| Formula | Space group | Case | Functional | Remark | Result | measured |
|---|---|---|---|---|---|---|
| V$_{2}$Fe | I4/mmm, #139 | using the V$_{2}$Ru cell parameters | PET-OMat-S (machine-learned potential) | - | elastic stiffness coefficient c$_{44}$ 63.64 GPa; Poisson's ratio from the Hill-averaged bulk and shear moduli 0.344; speed of sound (longitudinal, polycrystalline) 6.284 km/s; transverse wave speed c$_{T}$ in a polycrystalline solid 3.064 km/s; Debye characteristic temperature from elastic data 431.3 K | - |
| Co3NiGa2 | P-3m1 | - | PET-OMat-S (machine-learned potential) | - | elastic stiffness coefficient c$_{44}$ 58.89 GPa; Poisson's ratio from the Hill-averaged bulk and shear moduli 0.345; speed of sound (longitudinal, polycrystalline) 5.426 km/s; transverse wave speed c$_{T}$ in a polycrystalline solid 2.636 km/s; Debye characteristic temperature from elastic data 389.8 K | - |
| FeCo$_{3}$Ni$_{12}$ | P4/mmm, #123 | - | MACE-MPA-0 (machine-learned potential) | - | elastic stiffness coefficient c$_{44}$ 140.9 GPa; Poisson's ratio from the Hill-averaged bulk and shear moduli 0.289; speed of sound (longitudinal, polycrystalline) 6.389 km/s; transverse wave speed c$_{T}$ in a polycrystalline solid 3.478 km/s; Debye characteristic temperature from elastic data 519.1 K | - |
| GaCoF6 | R-3 | - | PET-OMat-S (machine-learned potential) | - | elastic stiffness coefficient c$_{44}$ 50.71 GPa; Poisson's ratio from the Hill-averaged bulk and shear moduli 0.117; speed of sound (longitudinal, polycrystalline) 4.421 km/s; transverse wave speed c$_{T}$ in a polycrystalline solid 2.911 km/s; Debye characteristic temperature from elastic data 409.1 K | - |
| InGa$_{3}$BAs$_{5}$ | R3m, #160 | - | PET-MAD-S 1.6 (machine-learned potential) | - | elastic stiffness coefficient c$_{44}$ 37.27 GPa; Poisson's ratio from the Hill-averaged bulk and shear moduli 0.251; empirically estimated Vickers hardness 6.245 GPa; speed of sound (longitudinal, polycrystalline) 4.816 km/s; transverse wave speed c$_{T}$ in a polycrystalline solid 2.777 km/s; Debye characteristic temperature from elastic data 327.8 K | - |
| CoCu$_{7}$ | P-6m2, #187 | - | EAM (force field) | - | elastic stiffness coefficient c$_{44}$ 34.09 GPa; Poisson's ratio from the Hill-averaged bulk and shear moduli 0.343; speed of sound (longitudinal, polycrystalline) 4.817 km/s; transverse wave speed c$_{T}$ in a polycrystalline solid 2.356 km/s; Debye characteristic temperature from elastic data 345.3 K | - |
| Sc$_{2}$RuPt | Fm-3m, #225 | - | DFT-r2SCAN | - | elastic stiffness coefficient c$_{44}$ 70.34 GPa; Poisson's ratio from the Hill-averaged bulk and shear moduli 0.321; speed of sound (longitudinal, polycrystalline) 5.074 km/s; transverse wave speed c$_{T}$ in a polycrystalline solid 2.605 km/s; Debye characteristic temperature from elastic data 338.6 K | - |
| ZrVNi$_{2}$Ge$_{4}$ | P4mm, #99 | - | SevenNet-l3i5 (machine-learned potential) | - | elastic stiffness coefficient c$_{44}$ 58.57 GPa; Poisson's ratio from the Hill-averaged bulk and shear moduli 0.307; speed of sound (longitudinal, polycrystalline) 4.990 km/s; transverse wave speed c$_{T}$ in a polycrystalline solid 2.635 km/s; Debye characteristic temperature from elastic data 355.9 K | - |
| Y$_{4}$CGa$_{2}$ | I4/mmm, #139 | - | DFT-PBEsol | - | elastic stiffness coefficient c$_{44}$ 14.44 GPa; Poisson's ratio from the Hill-averaged bulk and shear moduli 0.313; speed of sound (longitudinal, polycrystalline) 4.641 km/s; transverse wave speed c$_{T}$ in a polycrystalline solid 2.420 km/s; Debye characteristic temperature from elastic data 282.1 K | - |
| Mn$_{2}$PdFe$_{9}$ | P4/mmm, #123 | - | SevenNet-l3i5 (machine-learned potential) | - | elastic stiffness coefficient c$_{44}$ 108.0 GPa; Poisson's ratio from the Hill-averaged bulk and shear moduli 0.333; speed of sound (longitudinal, polycrystalline) 5.348 km/s; transverse wave speed c$_{T}$ in a polycrystalline solid 2.679 km/s; Debye characteristic temperature from elastic data 392.4 K | - |
| Li$_{4}$RhO$_{4}$ | I4/m, #87 | - | DFT-PBEsol | - | elastic stiffness coefficient c$_{44}$ 28.80 GPa; largest local magnetic moment (spin contribution) 1.477 Bohr magnetons; Poisson's ratio from the Hill-averaged bulk and shear moduli 0.342; speed of sound (longitudinal, polycrystalline) 5.125 km/s; transverse wave speed c$_{T}$ in a polycrystalline solid 2.512 km/s; Debye characteristic temperature from elastic data 386.4 K | - |
| Zn2HfGeO6 | R3 | - | SevenNet-0 (machine-learned potential) | - | elastic stiffness coefficient c$_{44}$ 66.44 GPa; Poisson's ratio from the Hill-averaged bulk and shear moduli 0.336; speed of sound (longitudinal, polycrystalline) 6.112 km/s; transverse wave speed c$_{T}$ in a polycrystalline solid 3.040 km/s; Debye characteristic temperature from elastic data 456.0 K | - |
| Ti$_{3}$Mo$_{2}$Ru$_{5}$ | P4/mmm, #123 | - | MACE-MPA-0 (machine-learned potential) | - | elastic stiffness coefficient c$_{44}$ 85.32 GPa; Poisson's ratio from the Hill-averaged bulk and shear moduli 0.332; speed of sound (longitudinal, polycrystalline) 6.326 km/s; transverse wave speed c$_{T}$ in a polycrystalline solid 3.174 km/s; Debye characteristic temperature from elastic data 433.0 K | - |
| hexagonal Mn$_{3}$Sn | - | - | MACE-MPA-0 (machine-learned potential) | - | elastic stiffness coefficient c$_{44}$ 40.86 GPa; Poisson's ratio from the Hill-averaged bulk and shear moduli 0.248; speed of sound (longitudinal, polycrystalline) 4.174 km/s; transverse wave speed c$_{T}$ in a polycrystalline solid 2.417 km/s; Debye characteristic temperature from elastic data 332.2 K | C44 = 52 GPa (hexagonal kagome, antiferromagnetic, single crystal, 300 K, resonant ultrasound spectroscopy) |
| CsMgIrCl$_{6}$ | P312, #149 | - | PET-MAD-S 1.6 (machine-learned potential) | - | elastic stiffness coefficient c$_{44}$ 7.94 GPa; Poisson's ratio from the Hill-averaged bulk and shear moduli 0.297; speed of sound (longitudinal, polycrystalline) 3.075 km/s; transverse wave speed c$_{T}$ in a polycrystalline solid 1.651 km/s; Debye characteristic temperature from elastic data 176.4 K | - |
| WMnGaC | P-6m2, #187 | - | PET-OMat-S (machine-learned potential) | - | elastic stiffness coefficient c$_{44}$ 105.7 GPa; Poisson's ratio from the Hill-averaged bulk and shear moduli 0.294; speed of sound (longitudinal, polycrystalline) 5.269 km/s; transverse wave speed c$_{T}$ in a polycrystalline solid 2.846 km/s; Debye characteristic temperature from elastic data 410.0 K | - |
| Sc$_{2}$Pd$_{3}$Ag | P4mm, #99 | - | SevenNet-0 (machine-learned potential) | - | elastic stiffness coefficient c$_{44}$ 30.57 GPa; Poisson's ratio from the Hill-averaged bulk and shear moduli 0.414 | - |
| Ba$_{3}$Nb$_{2}$HfO$_{9}$ | P-3m1, #164 | - | SevenNet-0 (machine-learned potential) | - | elastic stiffness coefficient c$_{44}$ 81.43 GPa; Poisson's ratio from the Hill-averaged bulk and shear moduli 0.296; speed of sound (longitudinal, polycrystalline) 6.022 km/s; transverse wave speed c$_{T}$ in a polycrystalline solid 3.240 km/s; Debye characteristic temperature from elastic data 441.6 K | - |
| Ta3WS6 | R3 | - | PET-OMat-S (machine-learned potential) | - | elastic stiffness coefficient c$_{44}$ 100.7 GPa; Poisson's ratio from the Hill-averaged bulk and shear moduli 0.353; speed of sound (longitudinal, polycrystalline) 4.649 km/s; transverse wave speed c$_{T}$ in a polycrystalline solid 2.217 km/s; Debye characteristic temperature from elastic data 284.1 K | - |
| Ti2W2Cu3 | P3m1 | - | PET-MAD-S 1.6 (machine-learned potential) | - | elastic stiffness coefficient c$_{44}$ 65.00 GPa; Poisson's ratio from the Hill-averaged bulk and shear moduli 0.287; speed of sound (longitudinal, polycrystalline) 4.961 km/s; transverse wave speed c$_{T}$ in a polycrystalline solid 2.712 km/s; Debye characteristic temperature from elastic data 373.8 K | - |
| ZrCrIr$_{6}$ | P4/mmm, #123 | - | DFT-PBEsol | - | elastic stiffness coefficient c$_{44}$ 251.4 GPa; Poisson's ratio from the Hill-averaged bulk and shear moduli 0.248; speed of sound (longitudinal, polycrystalline) 5.549 km/s; transverse wave speed c$_{T}$ in a polycrystalline solid 3.214 km/s; Debye characteristic temperature from elastic data 436.8 K | - |
| Nb$_{4}$RuAlC$_{2}$ | P-6m2, #187 | - | PET-OMat-S (machine-learned potential) | - | elastic stiffness coefficient c$_{44}$ 82.01 GPa; Poisson's ratio from the Hill-averaged bulk and shear moduli 0.290; speed of sound (longitudinal, polycrystalline) 6.547 km/s; transverse wave speed c$_{T}$ in a polycrystalline solid 3.561 km/s; Debye characteristic temperature from elastic data 485.3 K | - |
| magnesium boronitride (Mg$_{3}$BN$_{3}$) | P4/mmm, #123 | - | SOGGA11 | - | elastic stiffness coefficient c$_{44}$ 12.84 GPa; Poisson's ratio from the Hill-averaged bulk and shear moduli 0.338; speed of sound (longitudinal, polycrystalline) 7.869 km/s; transverse wave speed c$_{T}$ in a polycrystalline solid 3.895 km/s; Debye characteristic temperature from elastic data 591.2 K | - |
| ordered Cd$_{0.75}$Zn$_{0.25}$Te | R3m, #160 | - | Stillinger-Weber (force field) | - | elastic stiffness coefficient c$_{44}$ 17.04 GPa; Poisson's ratio from the Hill-averaged bulk and shear moduli 0.309; speed of sound (longitudinal, polycrystalline) 3.520 km/s; transverse wave speed c$_{T}$ in a polycrystalline solid 1.850 km/s; Debye characteristic temperature from elastic data 193.2 K | - |
| Ba$_{2}$Pt$_{4}$CuGe$_{3}$ | P-4m2, #115 | - | PET-MAD-S 1.6 (machine-learned potential) | - | elastic stiffness coefficient c$_{44}$ 40.46 GPa; Poisson's ratio from the Hill-averaged bulk and shear moduli 0.362; speed of sound (longitudinal, polycrystalline) 3.542 km/s; transverse wave speed c$_{T}$ in a polycrystalline solid 1.647 km/s; Debye characteristic temperature from elastic data 201.9 K | - |
| V2Mn3CoSi2 | R3m | - | DFT-r2SCAN | - | elastic stiffness coefficient c$_{44}$ 164.7 GPa; Poisson's ratio from the Hill-averaged bulk and shear moduli 0.247; speed of sound (longitudinal, polycrystalline) 8.238 km/s; transverse wave speed c$_{T}$ in a polycrystalline solid 4.773 km/s; Debye characteristic temperature from elastic data 710.1 K | - |
| CaPbY$_{4}$O$_{8}$ | F-43m, #216 | - | DFT-r2SCAN | - | elastic stiffness coefficient c$_{44}$ 44.20 GPa; Poisson's ratio from the Hill-averaged bulk and shear moduli 0.351; speed of sound (longitudinal, polycrystalline) 5.684 km/s; transverse wave speed c$_{T}$ in a polycrystalline solid 2.720 km/s; Debye characteristic temperature from elastic data 358.7 K | - |
| CsAg2TlSe2 | P-3m1 | - | PET-OMat-S (machine-learned potential) | - | elastic stiffness coefficient c$_{44}$ 11.51 GPa; Poisson's ratio from the Hill-averaged bulk and shear moduli 0.300; speed of sound (longitudinal, polycrystalline) 2.701 km/s; transverse wave speed c$_{T}$ in a polycrystalline solid 1.445 km/s; Debye characteristic temperature from elastic data 154.2 K | - |
| Ni$_{5}$Al$_{3}$ | P3m1, #156 | - | EAM (force field) | doubtful: it relaxed to a cell whose proportions differ from the given one's by over 8% | elastic stiffness coefficient c$_{44}$ 29.00 GPa; Poisson's ratio from the Hill-averaged bulk and shear moduli 0.321; speed of sound (longitudinal, polycrystalline) 4.591 km/s; transverse wave speed c$_{T}$ in a polycrystalline solid 2.356 km/s; Debye characteristic temperature from elastic data 336.6 K | - |
| Ti$_{4}$C$_{3}$As | R-3m, #166 | - | PET-OMAD-S (machine-learned potential) | - | elastic stiffness coefficient c$_{44}$ 78.53 GPa; Poisson's ratio from the Hill-averaged bulk and shear moduli 0.295; speed of sound (longitudinal, polycrystalline) 7.506 km/s; transverse wave speed c$_{T}$ in a polycrystalline solid 4.048 km/s; Debye characteristic temperature from elastic data 595.6 K | - |
| MgPd$_{5}$Zn$_{2}$ | I4/mmm, #139 | - | PET-MAD-S 1.6 (machine-learned potential) | - | elastic stiffness coefficient c$_{44}$ 76.32 GPa; Poisson's ratio from the Hill-averaged bulk and shear moduli 0.339; speed of sound (longitudinal, polycrystalline) 4.399 km/s; transverse wave speed c$_{T}$ in a polycrystalline solid 2.169 km/s; Debye characteristic temperature from elastic data 296.6 K | - |
| CaCu$_{6}$Ga$_{2}$ | P4/mmm, #123 | - | PET-OMAD-S (machine-learned potential) | - | elastic stiffness coefficient c$_{44}$ 58.02 GPa; Poisson's ratio from the Hill-averaged bulk and shear moduli 0.343; speed of sound (longitudinal, polycrystalline) 4.341 km/s; transverse wave speed c$_{T}$ in a polycrystalline solid 2.123 km/s; Debye characteristic temperature from elastic data 290.6 K | - |